1. silver tantalate in R-3c: r2SCANh cell volume per atom 12 Å3/atom; vs experimental value: AgTaO3 (R3c): volume = 12.10 Å³/atom (diffraction)